Computed values

Calculations on AuIn2 (P-3m1) with PBEsol yield an atomic volume of 22.6 Å³ per atom. As measured, AuIn2 (Fm-3m) has a volume of 22.91 Å³/atom (diffraction).

Calculations on AlCoCu2 (P-3m1) with PBEsol yield a DOS within ~0.4 eV of E_F of 0.710 states/eV per atom and a maximum spin magnetic moment on a single atom of 1.702 Bohr magnetons.

Calculations on GePd2 (P63/mmc) with revTPSS (remark: doubtful: it includes the strain energy of another functional's geometry) yield a formation energy from the elements of -0.49 eV/atom.

Calculations on Cd2MgSe4Zn (Cm) with PBEsol yield a m_e* of 0.10 m_e.

Calculations on Cd2MgS3 (P63mc) (+2% biaxial strain in (10-10), no Poisson relaxation) with r²SCAN yield an avg. NN distance r_NN of 2.528 Å, a shortest S–X distance (X in the first shell) of 2.487 Å and a maximum first-shell bond length around sulfur of 2.588 Å.

With PET-OMAD-S (machine-learned potential), we obtain for GeSi (P3m1) ((0001) in-plane biaxial strain of +0.8%) a lowest Γ-point phonon frequency excluding acoustic modes (imaginary reported as negative) of 54.04 cm^-1.

Calculations on GeO8Si3 (C2) ((100) in-plane biaxial strain of +2%) with PET-OMat-S+D3(BJ) (machine-learned potential) yield a strain energy E_s of 1.580 meV atom⁻¹ and an average in-plane normal stress (+ tensile, − compressive) of 0.881 GPa.

With GLLB-SC, we obtain for AlAs6Ga5 (P3m1) a calculated energy gap of 1.21 eV.

With PBEsol, we obtain for CoF6K2Pd (P4/mmm) a maximum spin magnetic moment on a single atom of 2.504 Bohr magnetons.

With PBE, we obtain for FeMn (Pm-3m) (under 10 GPa) a DOS within ~0.2 eV of E_F of 1.097 states/eV per atom, an average Fermi velocity of 3.157 10⁵ m/s, a near-E_F spin polarization of 52.51 % and a maximum spin magnetic moment on a single atom of 1.603 Bohr magnetons.

With MACE-MPA-0 (machine-learned potential), we obtain for O8Ru3W (R-3) a lowest Γ-point phonon frequency excluding acoustic modes (imaginary reported as negative) of 56.55 cm^-1.

Calculations on zinc pyroarsenate (C2/m) with LDA yield a m_e* of 0.27 m_e.

With PBEsol, we obtain for manganese disulphide (Pnnm) (-0.75% axial strain in the [100] direction) an a of 4.591 Å, a length of lattice vector b of 5.483 Å, a unit cell dimension c of 3.198 Å, a mass density of 4.911 g cm⁻³, an avg. NN distance r_NN of 2.206 Å and a shortest S–X distance (X in the first shell) of 2.205 Å. Experiment gives unstrained MnS2 (Pa-3) a density of 3.46 g/cm³.

With PBEsol, we obtain for NbO5Ta (C2/m) (-1.2% axial strain in the [010] direction) an atomic volume of 13.7 Å³ per atom.

Calculations on Co3CuTaW (R3m) with PBEsol yield a DOS within ~0.2 eV of E_F of 1.285 states/eV per atom.

Calculations on NbPI (P-6m2) with LDA yield a DOS within ~0.2 eV of E_F of 0.867 states/eV per atom.

With SCAN, we obtain for Al2As2InP (Imm2) (remark: doubtful: it includes the strain energy of another functional's geometry) a formation energy from the elements of -0.53 eV/atom.

Calculations on Ge4ScV (F222) with PBEsol yield a DOS within ~0.2 eV of E_F of 0.425 states/eV per atom.

With PBE+D3(BJ), we obtain for V2S3Se (P-6m2) (on the lattice of Mo2S3Se) a net spin moment of 0.27 μ_B/atom.

Calculations on stage-1 rubidium graphite (+1.2% axial strain in the [010] direction) with PBE yield an atomic volume of 13.6 Å³ per atom.

With PET-OMat-S+D3(BJ) (machine-learned potential), we obtain for AlB2P2Sb (P3m1) (under 5 GPa) (remark: without LO-TO splitting) a top zone-centre optical mode of 763 cm^-1.

Calculations on BInN2 (P3m1) with PBEsol yield a mass density of 6.143 g cm⁻³, an avg. NN distance r_NN of 1.702 Å, an a of 3.040 Å, a unit cell dimension c of 5.189 Å and a mean bond length between the In site and its 4 nearest neighbours of 2.077 Å.

Calculations on manganese sulphate (F-43m) (under 1.5 GPa) with PBEsol yield a calculated energy gap of 2.89 eV.

Calculations on Ba2O9SrTi3 (Pm) (+1.6% biaxial strain in (001), no Poisson relaxation) with PBE (remark: doubtful) yield a hole eff. mass (directional harmonic avg.) of 1.323 m_e.

Calculations on willemite-II trisilicon tetranitride (+2% biaxial strain in (001), no Poisson relaxation) with PBE0@PBE yield a calculated minimum direct band gap of 6.262 eV. Measurements on unstrained Si3N4 (c (cubic), Fd-3m) find a band gap of 4.8 eV.

Calculations on CoCuF6Ni (P42nm) with r²SCAN yield a net spin moment of 0.00 μ_B/atom.

With PET-OMAD-S (machine-learned potential), we obtain for Cu2NiSn (Amm2) (+2.25% uniaxial strain along [100]) an atomic volume of 13.3 Å³ per atom. In experiments on unstrained Cu2NiSn (Fm-3m), the volume is 13.26 Å³/atom (diffraction).

With CHGNet 0.3.0 (machine-learned potential), we obtain for MoSi4W (Cmme) ((010) in-plane biaxial strain of -2%) an atomic volume of 13.4 Å³ per atom.

With PBEsol, we obtain for CuF4Tl (R-3m) a net spin moment of 0.07 μ_B/atom.

With HSE06@PBE, we obtain for Cd3HgTe4 (Pm) (+1.5% axial strain in the [010] direction) a calculated energy gap of 0.83 eV. When Cd0.75Hg0.25Te (alloy, F-43m) is measured, the optical gap is 1.03 eV (film, electrodeposited, annealed at 300 C, optical absorption).

With PBE+D3(BJ), we obtain for MoS2Se2W (P-6m2) an atomic volume of 18.5 Å³ per atom.

Calculations on CaO4SrTi (I4mm) ((001) in-plane biaxial strain of -2%) with SevenNet-0 (machine-learned potential) yield an atomic volume of 13.0 Å³ per atom.